DFT results

Compound & Space group & Case & Functional & Remark & Result & measured \\
\hline
K$_{2}$AgF$_{4}$ & I4/mmm & (110) in-plane biaxial strain of -1.5% & DFT-PBEsol & - & volume 17.3 Å³/atom & unstrained K2AgF4 (Cmce): volume = 17.95 Å³/atom (200 K, diffraction) \\
AlB2-type YB2 & P6/mmm & - & LAK & - & volume 12.3 Å³/atom & volume = 12.12 Å³/atom (diffraction) \\
BaPbTi2O6 & Amm2 & -1.5% biaxial strain in the (001) plane & DFT-PBE & doubtful & hole mass (harmonic mean over directions) 1.440 m_e & - \\
HfSnO4 & Pmmn & - & DFT-PBE & - & density 8.556 g/cm³; mean distance to the nearest neighbour 2.053 Å; lattice constant a 3.577 Å; lattice constant b 3.626 Å; lattice constant c 10.81 Å; mean distance from the Sn site to its 4 nearest neighbours 2.060 Å & - \\
HfMoN2 & P-6m2 & - & WC & - & density of states within about 0.2 eV of the Fermi level 0.606 states/eV per atom & - \\
ZrSSe & - & sheet & PET-OMat-S (machine-learned potential) & - & lowest optical phonon at the zone centre (negative if imaginary) 94.26 cm⁻¹ & - \\
TaCo2Al & P4/mmm & no spin & DFT-PBEsol & - & volume 12.7 Å³/atom & - \\
In$_{4}$Ga$_{2}$P$_{3}$As$_{3}$ & Cm & -2% uniaxial deformation along [001] & DFT (r2SCAN) & - & longest distance from P to its first shell of neighbours 2.581 Å; mean transverse strain 0.696 % & - \\
trigonal Te & P3$_{2}$21 & - & r2SCAN+rVV10 & - & volume 34.3 Å³/atom & volume = 33.94 Å³/atom (diffraction) \\
MnNiAs2S6 & C2 & on the lattice of MnNiP2S6 & DFT (LDA) & - & magnetic moment 0.11 μB/atom & - \\
InGaAlN$_{3}$ & Cm & under +3.38% shear between [001] and [010] & PET-OMAD-S (machine-learned potential) & - & energy relative to the unstrained cell 3.869 meV/atom; shear stress 2.956 GPa & - \\
SrRuSe3 & Pm-3m & - & SevenNet-l3i5 (machine-learned potential) & - & longitudinal speed of sound in a polycrystal 3.477 km/s; transverse speed of sound in a polycrystal 0.900 km/s; elastic Debye temperature 103.8 K & - \\
SrHfO$_{3}$ & Pm$\bar{3}$m & with the lattice vectors of SrMoO$_{3}$ & DFT (LDA) & - & calculated band gap 3.81 eV & unstrained SrHfO3 (cubic perovskite, Pm-3m): band gap = 6.1 eV \\
Nb2W2Se5Te3 & P3m1 & - & rev-vdW-DF2 & - & density of states within about 0.4 eV of the Fermi level 0.428 states/eV per atom & - \\
ZnO & F$\bar{4}$3m & - & PBE+D3(BJ) & - & shear modulus (Hill average) 37.62 GPa; Young's modulus (Hill average) 103.5 GPa; energy relative to the wurtzite structure 6.41 meV/atom & ZnO (P63mc): shear modulus = 44.2 GPa, Young's modulus = 123 GPa (298 K, isotropic average from single-crystal elastic constants) \\
Na$_{2}$SrSnS$_{4}$ & I$\bar{4}$2m & - & HSE06@PBE & - & calculated smallest direct gap 3.587 eV & Na2SrSnS4 (R3c): band gap = 3.12 eV (powder, optical absorption edge) \\
MnMg$_{2}$In & Fm$\bar{3}$m & - & DFT (r2SCAN) & - & elastic constant C12 46.90 GPa; elastic constant C44 41.86 GPa; largest spin moment on one atom 4.041 μB; Poisson's ratio (Hill average) 0.342 & - \\
TaSiC$_{2}$ & Pm & - & MACE-MPA-0 (machine-learned potential) & - & volume 12.3 Å³/atom & - \\
SnSiGe$_{2}$ & P$\bar{4}$m2 & - & DFT-PBEsol & - & volume 24.7 Å³/atom & - \\
diamond cubic Sn & - & - & DFT-PBEsol & without LO-TO splitting & highest zone-center phonon 184 cm-1 & Sn (diamond cubic (alpha-Sn), Fd-3m): highest zone-centre phonon = 198 cm⁻¹ (film, 300 K, Raman spectroscopy) \\
Sr$_{2}$SnZrO$_{6}$ & Pmm2 & - & DFT-PBEsol & - & calculated band gap 2.63 eV & - \\
Sc$_{2}$InGaS$_{6}$ & Cm & (001) in-plane biaxial strain of +1% & DFT-PBEsol & - & lattice constant a 13.21 Å; lattice constant b 3.783 Å; lattice constant c 8.996 Å; density 3.633 g/cm³; mean distance to the nearest neighbour 2.397 Å; shortest distance from In to its first shell of neighbours 2.434 Å & - \\
CdSn$_{3}$O$_{4}$ & Pmm2 & at p = 6 GPa & r2SCAN+D3(BJ) & - & longest distance from Cd to its first shell of neighbours 2.316 Å; change in volume -9.776 % & - \\
NiFe7N2 & P4/mmm & - & hybrid DFT (HSE06) & - & magnetic moment 2.07 μB/atom & - \\
LuWAs3 & R-3c & - & DFT-PBE & - & density of states within about 0.2 eV of the Fermi level 0.620 states/eV per atom & - \\
Ca$_{2}$Y$_{2}$CAs$_{2}$ & P$\bar{6}$m2 & under +4.5% shear between [0001] and [1$\bar{1}$00] & DFT-PBE & doubtful & density of states within about 0.2 eV of the Fermi level 0.103 states/eV per atom & - \\
In2B2N3P & Amm2 & - & DFT-PBEsol & - & density 5.452 g/cm³; mean distance to the nearest neighbour 1.778 Å; lattice constant a 2.974 Å; lattice constant b 5.233 Å; lattice constant c 12.69 Å; mean distance from the In site to its 4 nearest neighbours 2.451 Å & - \\
TiGe & Fm-3m & - & DFT (LDA) & - & volume 16.3 Å³/atom & - \\
MoSeS & P-3m1 & -0.5% uniaxial strain along [11-20] & GFN1-xTB (tight binding) & doubtful: it relaxed to a cell whose proportions differ from the given one's by over 8% & calculated band gap 0.50 eV & MoSeS (Janus 1H monolayer, P3m1): optical gap = 1.75 eV (monolayer, 77 K, photoluminescence) \\
LiAgCO$_{3}$ & P1 & ordered P1 structure with 50% unlike-atom pairs & DFT-PBEsol & - & formation energy -1.33 eV/atom & - \\
ScZn$_{4}$ & I4/mmm & - & PET-MAD-S 1.6 (machine-learned potential) & - & bulk modulus 79 GPa & - \\
orthorhombic LaYO$_{3}$ & Pnma & input space group Pnma, No. 62 & DFT (r2SCAN) & - & formation energy -3.83 eV/atom & - \\